Zn8SeTe7 (P3m1) (-3% biaxial strain in the (10-10) plane, other dimensions held) was studied in PBEsol, where its E(ε) − E(0) equals 20.02 meV atom⁻¹ and its average in-plane stress (σxx + σyy)/2 (tensile > 0) equals -4.191 GPa. Within r²SCAN+SOC, Ga1 La2 Si1 (Pmc2_1) is found to have a formation enthalpy of -0.77 eV per atom. Hf2 In1 V1 (P4/mmm) was studied in r²SCAN, where its crystallographic density Dx equals 11.03 g/cm3, its mean NN distance equals 2.893 Å, its cell parameter a equals 3.390 Å, its unit-cell edge length c equals 6.847 Å and its ⟨dNN⟩ (V site, 8-fold coordination) equals 2.837 Å. ruthenium dioxide (P4_2/mnm) (under uniaxial strain of +1.5% in the [100] direction, other dimensions fixed) was studied in PBEsol+DMFT, where its highest long-lived on-site d-electron moment in the paramagnetic (PM) phase equals 0.746 μB, its max. instantaneous d moment equals 1.693 μB and its quasiparticle mass enhancement 1/Z equals 1.800. In experiments on unstrained WSe2 (P63/mmc), the volume is 20.15 Å³/atom (diffraction). 3R-tungsten diselenide (R3m) (+1% (0001) biaxial strain) was studied in vdW-DF2, where its atomic volume equals 23.8 Å3/atom. Within HSE12s, Cu4ZrS4 (I-42m) is found to have an atomic volume of 19.1 Å3/atom. Within r²SCAN, C3 Ca1 Mg1 (Pmn2_1) is found to have a formation enthalpy of -0.14 eV per atom. Within r²SCAN+D3(BJ), S5 Te1 Ti2 W1 (P3m1) is found to have a formation enthalpy of -1.11 eV per atom. Within HSEsol+SOC, As1 Cu3 Se2 Te2 (C2) (under uniaxial strain of +2% in the [001] direction) is found to have a calculated band gap of 0.00 eV. Within PBEsol, Ca1 Ga2 Zn1 (Cmcm) is found to have an atomic volume of 18.8 Å3/atom. strontium aluminate (Pnma) was studied in r²SCAN, where its mh* (harmonic average over directions) equals 1.251 m_e. Al6 Ta1 Ti4 W1 (C2/m) was studied in r²SCAN+D3(BJ)-ATM, where its density of states within about 0.4 eV of the Fermi energy equals 0.616 states/eV per atom.